Simulation summary

Within PET-OMAD-S (machine-learned potential), CdZn<sub>2</sub>HgSeTe<sub>3</sub> (Cm) is found to have a bulk modulus of 46 GPa.
Within r2SCAN meta-GGA, Pd<sub>3</sub>PtSn<sub>4</sub> (Pm) is found to have a lattice constant a of 6.133 Å, a lattice constant b of 3.938 Å, a lattice constant c of 6.460 Å, a density of 10.53 g/cm³, a mean distance to the nearest neighbour of 2.664 Å and a β of the conventional cell of 90.01 °.
Y4Hg3Zn (P4/mmm) (at 8 GPa) was studied in HISS, where its calculated band gap equals 0.00 eV.
Within rSCAN, Mg<sub>3</sub>BN<sub>3</sub> (P4/mmm) (uniaxial strain ∥ [110]: +1.2%) is found to have a calculated band gap of 0.64 eV.
TiIr<sub>6</sub>Rh (Fm-3m) was studied in DFT (PBEsol), where its formation energy equals -0.37 eV/atom.
Within OFR2, PtPdNi2Si2 (P4mm) (+1.6% uniaxial strain along [001]) is found to have a density of states within about 0.2 eV of the Fermi level of 0.170 states/eV per atom, an energy relative to the unstrained cell of 2.466 meV/atom and a uniaxial stress, positive in tension of 4.041 GPa.
Within GFN1-xTB (tight binding), Si3GeSn2 (P3m1) is found to have a bulk modulus of 67 GPa.
NaLiSn2Cl6 (R3) was studied in DFT (PBEsol), where its elastic Debye temperature equals 142.9 K.
Within HSE06 hybrid DFT, Na<sub>2</sub>ThAs<sub>2</sub> (P-3m1) is found to have a lattice constant a of 4.474 Å, a lattice constant c of 7.592 Å, a density of 5.399 g/cm³, a mean distance to the nearest neighbour of 2.919 Å, a shortest distance from Na to its first shell of neighbours of 2.894 Å and a longest distance from Na to its first shell of neighbours of 3.179 Å.
Within BEEF-vdW, Mg<sub>2</sub>C<sub>3</sub> (Pnnm) (-3.6% biaxial strain parallel to (001)) is found to have a volume of 12.3 Å³/atom.
Within SCAN, LaBiGa<sub>2</sub>O<sub>6</sub> (Imm2) (remark: doubtful: it includes the strain energy of another functional's geometry) is found to have a formation energy of -2.33 eV/atom.
Measurements on WO2Cl2 (Cc) find a band gap of 2.8 eV (UV-vis diffuse reflectance). Within TPSS, WO2Cl2 (Cmcm) is found to have a calculated band gap of 2.56 eV.